Pb2IF3 [Cmcm, No. 63] was studied in HSE06 hybrid DFT, where its calculated smallest direct gap equals 3.92 eV.
Within PBEsol+U+V (U and V by linear response), Li4V3O7 [P1, No. 1] (element: V) is found to have a maximum local magnetic moment (PBEsol+U+V) of 1.49 Bohr magnetons.
Within GGA-PBE, Na5Hg3 [C2/m, No. 12] is found to have a V/N of 29.1 Å^3/atom.
Within r2SCAN meta-GGA, SrAc2S4 [I-42d] is found to have an optical dielectric constant calculated with r2SCAN of 5.84.
TiCoSi [Pnma, No. 62] was studied in GGA-PBE, where its formation energy equals -0.82 eV atom⁻¹.
Within r2SCAN meta-GGA, Sr2MgGe2 [P4/mbm, No. 127] (spin-restricted) is found to have a formation energy of -0.53 eV atom⁻¹.
Within r2SCAN+U+rVV10 fit to orders, Monte Carlo, pyrochlore Lu2V2O7 [Fd-3m] is found to have a TC (energy-mapping method) of 60 K. When it is measured, the Curie temperature is 72 K (by low-field magnetisation measurements, on a polycrystal).
Within GGA-PBEsol, Ta2ReTc [Fm-3m, No. 225] is found to have a crystal density of 16.96 g/cc and a DOS(EF) of 0.26 per eV per atom.
Within r2SCANh, NaNO2 [Imm2, No. 44] is found to have a calculated smallest direct gap of 4.11 eV, a crystal density of 2.22 g/cc and a signed distance to the hull of all other phases (positive above) of 36 meV/atom. As measured, NaNO2 (Imm2) has an optical gap of 3.14 eV (293 K) and a density of 2.168 g/cm³ (body-centered orthorhombic).
Ti2Al3C4 [P63/mmc] was studied in GGA-PBE, where its calculated band-gap energy equals 0.00 eV.
Within r2SCAN meta-GGA, BaCaSiO4 [P3m1] is found to have a crystal density of 4.39 g/cc, a signed distance to the hull of all other phases (positive above) of 47 meV/atom and an atomization energy per atom of 6.13 eV atom⁻¹.
VI3 [P63/mcm] was studied in r2SCAN+rVV10, where its formation energy equals -0.69 eV atom⁻¹. When VI3 (phase not stated) is measured, the formation enthalpy is -67 kcal/mol (298 K).